Computed values

formula  space group  case  observed  theory  remark  result
Mo2As2O (0001) surface  R-3m, #166  18.9 Å film  -  r²SCAN  -  average DOS within approximately ±0.2 eV of the Fermi level 0.799 states/eV per atom
CoPdNi  P3m1  -  -  GGA-PBEsol  without LO-TO splitting  highest Γ-point phonon frequency 279 cm^-1
fcc CrH2  -  Hf_Cr defect, 1 in 8  -  GGA-PBEsol  not the ground state; doubtful  total magnetic moment per cell 6.795 Bohr magnetons
Rb4CaCd3Cl12  Im-3m, #229  -  -  SevenNet-l3i5+D3(BJ) (machine-learned potential)  -  Debye temperature from elastic wave velocities 220.8 K
MgHgBr4  -  sheet  -  GGA-PBE  -  lattice parameter a 3.988 Å; b 6.991 Å; average nearest-neighbour interatomic distance 2.742 Å; thickness between the outermost atoms 3.143 Å; mean separation ⟨d⟩ between magnesium and its 6 closest neighbors 2.724 Å
HfTiO4  C2/m  neutral O vacancy (site 2 of 4), 36-atom cell  HfTiO4 (orthorhombic, Pbcn): optical gap = 3.42 eV (film, annealed, indirect allowed transition, XPS Hf:Ti 0.38:0.62, optical absorption)  WC  -  computed widest DOS gap near the Fermi level EF 2.589 eV; computed energy gap between occupied and unoccupied states 0.098 eV
ZnS  Cm  -  ZnS (zincblende, F-43m): band gap = 3.68 eV (300 K)  HSE06@PBE  -  computed widest DOS gap near the Fermi level EF 3.438 eV; computed energy gap between occupied and unoccupied states 3.438 eV
Si3GeO8  Cmmm, #65  v_Si⁰ defect (site 1 of 2), 24-atom cell  -  GGA-PBE  doubtful: the moment doesn't fit the electron count, so bands are partly filled on this k-mesh  total magnetic moment per cell 3.655 Bohr magnetons; maximum local spin moment 0.434 Bohr magnetons
Pb2ZrTiO6  P4mm  Bi substituting for Pb (site 2 of 2), 1 in 8  -  GGA-PBEsol  doubtful: the moment doesn't fit the electron count, so bands are partly filled on this k-mesh  total magnetic moment per cell 0.704 Bohr magnetons; maximum local spin moment 0.108 Bohr magnetons
V2Cl3Br3  -  nanosheet  -  r2SCAN+rVV10  -  net spin moment 0.50 μB/atom
SrCa2F6  P-3m1  (10-10) surface, 6.8 Å film  -  PW91  -  valence band maximum below the vacuum level 7.27 eV
rhombohedral GeTe  -  v_Ge⁰ defect, 32-atom cell  -  GGA-PBEsol  -  mean outward relaxation of the nearest neighbours around the defect 0.005 Å; greatest distance moved by any host atom 0.115 Å
tetragonal BiOI  -  -  -  PBE+D3  doubtful: it includes the strain energy of another functional's geometry  enthalpy of formation -1.13 eV/atom
Sn3PbSe4  Pm-3m, #221  Se_Pb⁰ defect, 32-atom cell  -  GGA-PBEsol  -  mean outward relaxation of the nearest neighbours around the defect -0.073 Å; greatest distance moved by any host atom 0.073 Å
CdSiCTe (11-20) surface  R3m, #160  5.8 Å film  -  GGA-PBEsol  -  valence band maximum below the vacuum level 5.20 eV
HfZrO4 (110) surface  I41/a, #88  7.1 Å film  -  vdW-DF-cx  -  E_vac − E_CBM 2.25 eV
Al2PAs (010) surface  Cm, #8  9.9 Å film  -  HSE06+D4  -  valence band maximum below the vacuum level 6.01 eV
Hf2Mo2C3  R3m, #160  v_Hf⁰ defect (3-fold site), 28-atom cell, from the pure elements  -  GGA-PBE  doubtful: it includes the strain energy of another functional's geometry  energy of formation 3.86 eV
CuZnS2  P3m1, #156  -  -  GGA-PBE  -  enthalpy of formation -0.39 eV/atom
Si-II  -  v_Si⁰ defect, 32-atom cell  -  GGA-PBEsol  -  average DOS within approximately ±0.4 eV of the Fermi level 0.368 states/eV per atom
Bi2SO5  Aem2, #39  -  -  PBEsol+D3  doubtful: it includes the strain energy of another functional's geometry  enthalpy of formation -1.40 eV/atom
CdSnHg2Te2S2  P4/mmm, #123  -  -  GGA-PBEsol  -  average DOS within approximately ±0.4 eV of the Fermi level 0.276 states/eV per atom
ZnSiN2 (11-20) surface  R3m, #160  7.6 Å film  -  HSE06@PBE  -  E_vac − E_CBM 4.02 eV
thenardite (Na2SO4)  Fddd, #70  -  static permittivity = 7.9 (298 K)  r²SCAN  -  static dielectric constant κ 5.3
NiGa2S4  P-3m1, #164  nanosheet, 2 layers  -  vdW-DF-cx  doubtful: the smearing may have much effect on the result  average DOS within approximately ±0.2 eV of the Fermi level 0.486 states/eV per atom; spin polarisation of the electronic states near the Fermi level -24.26 %; maximum local spin moment 0.966 Bohr magnetons
TiNiS2 (010) surface  Imm2, #44  16.9 Å film  -  GGA-PBEsol  -  average DOS within approximately ±0.2 eV of the Fermi level 0.503 states/eV per atom
GeSc2Se2Te2  Imm2, #44  -  -  PET-OMAD-S+D3(BJ) (machine-learned potential)  -  volume 24.3 Å³/atom
MnP-type PdSi (010) surface  Pnma, #62  5.2 Å film  -  revPBE  -  work function φ 4.43 eV
MgZnO2  P3m1, #156  -  -  r²SCAN  -  lattice parameter a 3.261 Å; c lattice constant 5.128 Å; crystallographic density Dx 4.278 g/cm^3; average nearest-neighbour interatomic distance 1.971 Å; minimum interatomic distance 1.962 Å
2H β-GaSe  -  -  band gap = 2.0 eV  PBE+D3(BJ)  -  computed bandgap 0.84 eV
Ge2Sb2Te5 (010) surface  Cm, #8  12.0 Å film  -  GGA-PBEsol  -  E_vac − E_CBM 4.19 eV
SnGe5 (010) surface  Imm2, #44  6.2 Å film, hydrogen-capped  -  GGA-PBEsol  -  excess energy per unit surface area vs. the bulk and free H2 molecules 0.370 J m⁻²